| Crystal | Symmetry | Case | Method | Remark | Result | observed |
|---|---|---|---|---|---|---|
| TiPt2Al | P4mm | - | DFT-r2SCAN | - | lowest q = 0 optical phonon frequency ν_opt (minus sign if imaginary) 81.13 cm⁻¹ | - |
| ceria (ceric oxide) | - | biaxial ε_∥ = +1%, (001) plane | DFT-PBEsol | without LO-TO splitting | highest phonon wavenumber at q = 0 (without LO–TO splitting) 441 cm⁻¹ | unstrained CeO2 (cubic fluorite, Fm-3m): highest zone-centre phonon 462 cm⁻¹ (powder, Raman spectroscopy) |
| Al1 B1 N2 | Cm, No. 8 | - | PET-OMAD-S (machine-learned potential) | - | average volume per atom 8.1 Å3/atom | - |
| As2 B3 Sb1 | P3m1, No. 156 | - | PBEsol on HSE06 bands with spin–orbit coupling | - | electron mobility averaged over all directions at 300 K 837.9 cm²/(V s); μ_e,ab (300 K) 848.5 cm²/(V s); electron mobility parallel to c at 300 K 816.7 cm²/(V s); hole mobility at 300 K averaged over x, y and z 2770 cm²/(V s); hole mobility within the (001) plane at 300 K 3680 cm²/(V s); μ_h (∥ c, 300 K) 951.2 cm²/(V s) | - |
| fluorite cadmium difluoride | - | at p = 10 GPa | DFT (LDA) | - | hole effective mass (harmonic mean over directions) 2.911 m_e | - |
| MgCNi3 | Pm-3m | -3.6% biaxial strain in the (001) plane | PET-OMat-S (machine-learned potential) | - | average volume per atom 10.5 Å3/atom | - |
| palladium monoselenide | P6₃/mmc, No. 194 | - | DFT-PBEsol | - | formation energy from the elements -0.30 eV/atom | - |
| GaAl2P2As | P3m1 | +1% biaxial strain in the (0001) plane | PBEsol+D3(BJ) | - | average volume per atom 21.1 Å3/atom | - |
| Ge1 Nb1 Si1 Ti1 | Cmm2, No. 35 | - | DFT-PBEsol | - | average volume per atom 15.5 Å3/atom | - |
| CsCl-type RhIn | Pm-3m | - | DFT-PBE | - | bulk modulus K 151 GPa | - |
| Al3 Pt2 | P3̄m1, No. 164 | - | PW91 | - | density of states within about 0.2 eV of the Fermi energy 0.177 states/eV per atom | - |
| CsCl-type MgPd | - | biaxial ε_∥ = +2%, (001) plane | DFT-PBEsol | - | average volume per atom 15.6 Å3/atom | unstrained MgPd (Pm-3m): volume 15.19 Å³/atom (diffraction) |